Calculated properties

Formula	Case	Theory	Atomic volume [Å³/atom]	expt.
half-Heusler HfRhBi	-	DFT (PBEsol)	21	-
NiAs-type SnCu	biaxial ε∥ = -1%, (0001) plane	r2SCAN meta-GGA	18	unstrained SnCu (P63/mmc): volume 19.33 Å³/atom (diffraction)